Calculated properties

rigid-ion Morse (force field) run on γ-lithium metaaluminate finished: elastic constant C44 = 53.10 GPa, Poisson's ratio (Hill average) = 0.418, longitudinal speed of sound in a polycrystal = 7.542 km/s, transverse speed of sound in a polycrystal = 2.823 km/s, elastic Debye temperature = 442.5 K; vs expt.: LiAlO2 (phase not stated): Debye temperature 676 K (calorimetric, low-temperature heat capacity)
RPBE run on Cu (copper) [Fm3̄m, no. 225] finished: elastic constant C44 = 72.96 GPa, Poisson's ratio (Hill average) = 0.333, longitudinal speed of sound in a polycrystal = 4.698 km/s, transverse speed of sound in a polycrystal = 2.353 km/s, elastic Debye temperature = 339.9 K; vs expt.: C44 75.3 GPa (cubic, single crystal, 298 K, adiabatic), Poisson's ratio 0.34 (fcc, 298 K), longitudinal speed of sound 4.6 km/s (plate (bulk) velocity), transverse speed of sound 2.3 km/s (rolled), Debye temperature 343 K (fcc)
SevenNet-0 (machine-learned potential) run on RuZrSr₂O₆ [P4/mmm, no. 123] finished: elastic constant C44 = 54.55 GPa
PET-OMat-S (machine-learned potential) run on MoTiN₂ [P3m1, no. 156] finished: elastic constant C44 = 2.29 GPa, Poisson's ratio (Hill average) = 0.460
PET-OMat-S (machine-learned potential) run on Cd2PCl [R3m] finished: elastic constant C44 = 5.21 GPa
MACE-MPA-0 (machine-learned potential) run on Ga₅Ba [P6/mmm, no. 191] finished: elastic constant C44 = 0.69 GPa, Poisson's ratio (Hill average) = 0.432
PET-OMat-S (machine-learned potential) run on 3R-LiTiS2 [R-3m] finished: elastic constant C44 = 33.43 GPa, Poisson's ratio (Hill average) = 0.238, longitudinal speed of sound in a polycrystal = 6.147 km/s, transverse speed of sound in a polycrystal = 3.606 km/s, elastic Debye temperature = 471.6 K
DFT-PBEsol run on Pt₂NCl [P4̄m2, no. 115] finished: elastic constant C44 = 19.28 GPa, Poisson's ratio (Hill average) = 0.409, longitudinal speed of sound in a polycrystal = 3.925 km/s, transverse speed of sound in a polycrystal = 1.540 km/s, elastic Debye temperature = 210.8 K
MACE-MPA-0 (machine-learned potential) run on AgAsS₂ [R3̄m, no. 166] finished: elastic constant C44 = 15.06 GPa, Poisson's ratio (Hill average) = 0.359, longitudinal speed of sound in a polycrystal = 4.303 km/s, transverse speed of sound in a polycrystal = 2.020 km/s, elastic Debye temperature = 252.2 K
SevenNet-l3i5 (machine-learned potential) run on TaAlPb₂O₆ [P4/mmm, no. 123] finished: elastic constant C44 = 96.18 GPa
PET-OMat-S (machine-learned potential) run on chalcopyrite cadmium tin phosphide [I4̄2d, no. 122], on the lattice of CdSnAs2 finished: elastic constant C44 = 32.28 GPa, Poisson's ratio (Hill average) = 0.147, longitudinal speed of sound in a polycrystal = 3.860 km/s, transverse speed of sound in a polycrystal = 2.482 km/s, elastic Debye temperature = 262.3 K; vs expt.: unstrained CdSnP2 (chalcopyrite, I-42d): Debye temperature 264 K
DFT-PBE run on HfN (hafnium mononitride) [Fm3̄m, no. 225], on the lattice of TiN finished: elastic constant C44 = 147.3 GPa, Poisson's ratio (Hill average) = 0.307, longitudinal speed of sound in a polycrystal = 7.487 km/s, transverse speed of sound in a polycrystal = 3.953 km/s, elastic Debye temperature = 619.3 K; vs expt.: unstrained HfN (NaCl type, Fm-3m): Debye temperature 291 K (298 K, diffraction, X-ray Debye-Waller factors); unstrained HfN (cubic, Fm-3m): Poisson's ratio 0.25
DFT-PBEsol run on WRu [P4/mmm], on the lattice of NbRu finished: elastic constant C44 = 88.30 GPa
PET-OMat-S (machine-learned potential) run on CaZnSn2 [P4/mmm] finished: elastic constant C44 = 17.24 GPa, Poisson's ratio (Hill average) = 0.307, longitudinal speed of sound in a polycrystal = 3.440 km/s, transverse speed of sound in a polycrystal = 1.814 km/s, elastic Debye temperature = 207.4 K
PET-OMAD-S (machine-learned potential) run on MoWN₂ [P3̄m1, no. 164] finished: elastic constant C44 = 297.2 GPa
MACE-MPA-0+D3(BJ) (machine-learned potential) run on AlYSc₂O₆ [R3, no. 146] finished: elastic constant C44 = 86.94 GPa, Poisson's ratio (Hill average) = 0.281, longitudinal speed of sound in a polycrystal = 7.892 km/s, transverse speed of sound in a polycrystal = 4.359 km/s, elastic Debye temperature = 644.4 K
DFT-PBE run on B1 indium(III) phosphide finished: elastic constant C44 = 27.62 GPa, Poisson's ratio (Hill average) = 0.291, longitudinal speed of sound in a polycrystal = 4.631 km/s, transverse speed of sound in a polycrystal = 2.513 km/s, elastic Debye temperature = 301.5 K; vs expt.: InP (F-43m): Poisson's ratio 0.36, Debye temperature 321 K; InP (zincblende, F-43m): longitudinal speed of sound 5.13 km/s (300 K), transverse speed of sound 3.103 km/s (300 K, one of two shear modes)
MACE-MPA-0 (machine-learned potential) run on HgSiNBi [P3m1, no. 156] finished: elastic constant C44 = 11.02 GPa, Poisson's ratio (Hill average) = 0.385, longitudinal speed of sound in a polycrystal = 2.893 km/s, transverse speed of sound in a polycrystal = 1.249 km/s, elastic Debye temperature = 146.9 K
DFT-PBE run on W [Im-3m] finished: elastic constant C44 = 145.5 GPa, Poisson's ratio (Hill average) = 0.289, longitudinal speed of sound in a polycrystal = 5.161 km/s, transverse speed of sound in a polycrystal = 2.812 km/s, elastic Debye temperature = 369.7 K; vs expt.: C44 151.5 GPa (single crystal), Poisson's ratio 0.28 (bulk), longitudinal speed of sound 5.183 km/s, transverse speed of sound 2963 m/s (isotropic, derived from tabulated elastic moduli), Debye temperature 312 K (298 K)
PET-MAD-S 1.6 (machine-learned potential) run on Ni₂NF [P4̄m2, no. 115] finished: elastic constant C44 = 35.99 GPa
PET-MAD-S 1.6 (machine-learned potential) run on ScGaO₃ [R3, no. 146] finished: elastic constant C44 = 58.47 GPa
SevenNet-0 (machine-learned potential) run on Ni₂W₃ [P4/mmm, no. 123] finished: elastic constant C44 = 77.89 GPa, Poisson's ratio (Hill average) = 0.434, longitudinal speed of sound in a polycrystal = 4.707 km/s, transverse speed of sound in a polycrystal = 1.605 km/s, elastic Debye temperature = 225.5 K
PET-OMat-S (machine-learned potential) run on ZnMnSSe [R3m] (remark: not the ground state) finished: elastic constant C44 = 21.50 GPa, Poisson's ratio (Hill average) = 0.345, longitudinal speed of sound in a polycrystal = 4.379 km/s, transverse speed of sound in a polycrystal = 2.128 km/s, elastic Debye temperature = 269.6 K
PET-OMAD-S (machine-learned potential) run on Ta3Al5 [P4/mmm] finished: elastic constant C44 = 90.51 GPa, Poisson's ratio (Hill average) = 0.272, longitudinal speed of sound in a polycrystal = 5.199 km/s, transverse speed of sound in a polycrystal = 2.909 km/s, elastic Debye temperature = 382.5 K
DFT-PBE run on rock-salt titanium monocarbide finished: elastic constant C44 = 169.9 GPa, Poisson's ratio (Hill average) = 0.210, longitudinal speed of sound in a polycrystal = 10.02 km/s, transverse speed of sound in a polycrystal = 6.072 km/s, elastic Debye temperature = 921.8 K; vs expt.: C44 175 GPa (NaCl structure), Poisson's ratio 0.19 (face centered cubic), longitudinal speed of sound 10.09 km/s (ceramic, 96% dense, pulse-echo ultrasonic), transverse speed of sound 6.1 km/s (ceramic, 96% dense, pulse-echo ultrasonic), Debye temperature 845 K (calorimetric)
SevenNet-0+D3(BJ) (machine-learned potential) run on beta-tin(IV) nitride [P6₃/m, no. 176] finished: elastic constant C44 = 20.85 GPa, Poisson's ratio (Hill average) = 0.383, Vickers hardness (empirical estimate) = 4.224 GPa, longitudinal speed of sound in a polycrystal = 5.066 km/s, transverse speed of sound in a polycrystal = 2.208 km/s, elastic Debye temperature = 288.5 K; vs expt.: Sn3N4 (Fd-3m): Vickers hardness 11 GPa (load 1 N)
MACE-MPA-0 (machine-learned potential) run on MoNbN₂ [P6₃/mmc, no. 194] finished: elastic constant C44 = 147.5 GPa
PET-OMat-S (machine-learned potential) run on MoCr₄N₅ [P6̄m2, no. 187] finished: elastic constant C44 = 119.0 GPa
DFT-PBEsol run on B2 YAu [Pm-3m] finished: elastic constant C44 = 37.77 GPa, Poisson's ratio (Hill average) = 0.335, longitudinal speed of sound in a polycrystal = 3.670 km/s, transverse speed of sound in a polycrystal = 1.829 km/s, elastic Debye temperature = 216.9 K
PET-OMat-S (machine-learned potential) run on Hf₅Ti₃C₄ [P3m1, no. 156] finished: elastic constant C44 = 45.70 GPa, Poisson's ratio (Hill average) = 0.278, longitudinal speed of sound in a polycrystal = 4.790 km/s, transverse speed of sound in a polycrystal = 2.658 km/s, elastic Debye temperature = 357.9 K
MACE-MPA-0 (machine-learned potential) run on TaScBa₂O₆ [P4/mmm, no. 123] finished: elastic constant C44 = 87.30 GPa
DFT-PBEsol run on Pb₂AgAu [Fm3̄m, no. 225] finished: elastic constant C44 = 14.77 GPa, Poisson's ratio (Hill average) = 0.441